[r2SCAN] AgGaOS [P21/c, monoclinic], (001) surface, 14.6 Å film: ionization potential (IP) = 6.29 eV
[r2SCAN+rVV10] Sn3O4 (tritin tetroxide) [P21/c, monoclinic], platinum-for-tin substitution (6-fold site), 1 in 12: calculated max. energy gap near E_F = 1.476 eV, calculated occupied-unoccupied gap = 1.476 eV [experiment: Sn3O4 (P21/c): band gap = 2.61 eV (nanostructure, diffuse reflectance)]
[BEEF-vdW] Sc2IrCo [Fm-3m], (110) surface, 6.7 Å film (remark: doubtful): magnetic moment = 0.07 μB/atom
[HSE12] HgSnS [P3m1, trigonal], (11-20) surface, 7.9 Å film: calculated E_g (direct) = 1.867 eV
[PET-OMat-S (machine-learned potential)] InPd2SnBi [C2/m, monoclinic]: heat of formation = -0.35 eV per atom
[r2SCAN+rVV10] Mg5Pd4Ni [P4/mmm, tetragonal], platinum-for-palladium substitution (next to 8 Mg, 1 Ni and 5 Pd), 1 in 16: density of states within about 0.4 eV of the Fermi energy = 0.329 states/eV per atom
[PBEsol] Sc2Ti2N3 [P-1, triclinic], carbon-for-nitrogen substitution (next to 4 Sc and 2 Ti), 1 in 15: density of states within about 0.4 eV of the Fermi energy = 0.413 states/eV per atom
[r2SCAN] Sr3Pt8Zn [Cm], neutral Pt vacancy (site 1 of 4), 36-atom cell, from the pure elements (remark: doubtful: a reported test of magnetic order or of stability may not show what is said of it): formation energy = 1.35 eV
[PBEsol] Ba2Mg2Ga [C2/c, monoclinic], (010) surface, 11.1 Å film: γ_surf = 0.62 J/m2
[HISS] BeGeSb2 [I-42d, tetragonal]: calculated E_g (direct) = 1.115 eV, direction-averaged hole mass m_h (harmonic mean) = 0.161 m₀
[rVV10] W4Sn2TeS7Se4 [P1, triclinic], far pair (remark: doubtful: the reference from which the result counts may be unsound): defect–defect interaction energy (negative if attractive) = 0.214 eV
[PBEsol] gamma-titanium aluminide [P4/mmm, tetragonal]: a-axis length = 2.796 Å, unit-cell edge length c = 4.037 Å [experiment: TiAl (tetragonal P4/mmm): a = 2.831, c = 4.067 Å (phase in multiphase Ta-doped Ti-Al alloy, XRD Rietveld refinement)]